DFT results

Formula & Symmetry & Case & expt. & Theory & Calculated min. direct gap [eV] \\
\hline
Ba2Cu2O3 & - & (100) film, about 13 Å thick (on the ordered crystal's own axes) & - & r2SCAN & 2.250 \\
GeI2 & P-3m1 & sheet, 2 layers & - & TASK & 3.067 \\
(100)-oriented Si4CGe3 surface & I-42m, tetragonal & 13.1 Å thick film & - & r2SCAN & 0.198 \\
(100)-oriented ZnMgO2 surface & Pmma, orthorhombic & 10.6 Å thick film & ZnMgO2 (alloy, P63mc): band gap 4.5 eV (film) & HSE12 & 4.535 \\
(010)-oriented CdAuCs2O surface & P2_1/m, monoclinic & 9.7 Å thick film & - & HSEsol & 0.841 \\
(100)-oriented Tl5Br4I surface & C2/m, monoclinic & 13.5 Å thick film & - & HSE06 & 3.226 \\
(010)-oriented AlY4Cl5 surface & C2/m, monoclinic & 3.7 Å thick film & - & HISS & 0.658 \\
Bi2BaO6 & Fddd, orthorhombic & - & Bi2BaO6 (P-31m): optical gap 1.93 eV (diffuse reflectance) & HSE06 & 2.610 \\
(100)-oriented PdCa2H4 surface & I4/mmm, tetragonal & 3.5 Å thick film & - & r2SCAN & 1.497 \\
SbAsTe3 & Pnma, orthorhombic & free-standing 2D crystal, layer number N = 1 & - & sX-LDA & 1.199 \\
(100)-oriented TaScO4 surface & Pmn2_1, orthorhombic & 7.8 Å thick film & - & sX-LDA & 5.779 \\
BaIn2Te4 & I422 & (100) surface, 8.5 Å film & - & HISS & 2.542 \\